- RbAuICl (R3m): optPBE-vdW (remark: doubtful: it relaxed to a cell whose proportions differ from the given one's by over 8%; without LO-TO splitting) top zone-centre optical mode 290 cm^-1
- BaZn3Al4 (P4/mmm): DFT-PBEsol (remark: without LO-TO splitting) top zone-centre optical mode 280 cm^-1
- Fr2AgGaF6 (Fm-3m): DFT-PBEsol (remark: without LO-TO splitting) top zone-centre optical mode 482 cm^-1
- Cs₃KAuI₂Cl (Pm): r2SCAN+D4 (remark: without LO-TO splitting) top zone-centre optical mode 120 cm^-1
- InGaAl₄P₆ (P3m1): DFT-r2SCAN (remark: without LO-TO splitting) top zone-centre optical mode 471 cm^-1
- InBNP (R3m), at 10 GPa: DFT-PBEsol (remark: without LO-TO splitting) top zone-centre optical mode 1008 cm^-1
- MoNiGa (I4mm), on the lattice of TaNiGa: DFT-PBEsol (remark: without LO-TO splitting) top zone-centre optical mode 221 cm^-1
- ZrTiCu (P4/nmm): MACE-MPA-0 (machine-learned potential) (remark: without LO-TO splitting) top zone-centre optical mode 258 cm^-1
- WMoSi2C4 (P3m1): DFT-PBEsol (remark: without LO-TO splitting) top zone-centre optical mode 816 cm^-1
- Mg₃Mn₂HgS₆ (P3m1): DFT-r2SCAN (remark: not the ground state; without LO-TO splitting) top zone-centre optical mode 398 cm^-1
- PdNi2Al (P4/mmm), -0.5% uniaxial strain along [001]: PET-OMat-S (machine-learned potential) (remark: without LO-TO splitting) top zone-centre optical mode 302 cm^-1
- Mg₅ZnS₂Te₄ (P3m1), (0001)-plane biaxial strain: +2.4%, cell clamped out of plane: DFT-r2SCAN (remark: without LO-TO splitting) top zone-centre optical mode 360 cm^-1
- Ta₂Ag (P4/nmm), in the unit cell of Ta₂Pd: EAM (force field) (remark: without LO-TO splitting) top zone-centre optical mode 165 cm^-1
- Ba2CaSnSe3S (Pm): DFT-PBEsol (remark: without LO-TO splitting) top zone-centre optical mode 193 cm^-1
- zinc zirconate (Pnma): DFT-r2SCAN (remark: without LO-TO splitting) top zone-centre optical mode 727 cm^-1
- Cu3Au-type HfPt₃: SG4 (remark: without LO-TO splitting) top zone-centre optical mode 171 cm^-1
- Ga₅As₂Sb₃ (R-3m), in the unit cell of In₅As₂Sb₃: DFT-PBEsol (remark: without LO-TO splitting) top zone-centre optical mode 117 cm^-1
- Ba2Au3Ge (Pmm2): PET-MAD-S 1.6 (machine-learned potential) (remark: without LO-TO splitting) top zone-centre optical mode 201 cm^-1
- Li₂InCl₃ (Immm): PET-MAD-S 1.6 (machine-learned potential) (remark: without LO-TO splitting) top zone-centre optical mode 345 cm^-1
- YCo2Ge2 (I4/mmm), -1.5% biaxial strain in the (001) plane: MACE-MPA-0 (machine-learned potential) (remark: without LO-TO splitting) top zone-centre optical mode 276 cm^-1
- Zn₂STe (R3m): Stillinger-Weber (force field) (remark: without LO-TO splitting) top zone-centre optical mode 438 cm^-1
- cubic silicon nitride: DFT-r2SCAN (remark: without LO-TO splitting) top zone-centre optical mode 981 cm^-1; vs measured: Si3N4 (P63/m): highest zone-centre phonon = 1047 cm⁻¹ (Raman)
- ScAgCuIn (F-43m): SG4 (remark: without LO-TO splitting) top zone-centre optical mode 218 cm^-1
- Mn₂Co₃Al (Cmmm): DFT-HSE06 (remark: doubtful; without LO-TO splitting) top zone-centre optical mode 325 cm^-1
- MgAg₂SiS₄ (P-42m): DFT-r2SCAN (remark: without LO-TO splitting) top zone-centre optical mode 498 cm^-1
- In₂Ga₆Se₇S (P3m1): r2SCAN+D3(BJ) (remark: without LO-TO splitting) top zone-centre optical mode 319 cm^-1
- Ta₆NiPt₃ (Amm2), -1.5% (100) biaxial strain: DFT-PBEsol (remark: without LO-TO splitting) top zone-centre optical mode 193 cm^-1
- Pt₃Rh (Pm-3m): DFT-HSE06 (remark: without LO-TO splitting) top zone-centre optical mode 210 cm^-1
- fluorite-type PtSn₂, -1.2% (110) biaxial strain: DFT-PBEsol (remark: without LO-TO splitting) top zone-centre optical mode 150 cm^-1
- ZrSi2C3 (Imm2): DFT-r2SCAN (remark: without LO-TO splitting) top zone-centre optical mode 798 cm^-1
- Mg₂Zn₃Se₄Te (Imm2): DFT-PBEsol (remark: without LO-TO splitting) top zone-centre optical mode 328 cm^-1
- GaAl₃BAs₅ (R3m), -2.25% (0001) biaxial strain: DFT-HSE06 (remark: without LO-TO splitting) top zone-centre optical mode 657 cm^-1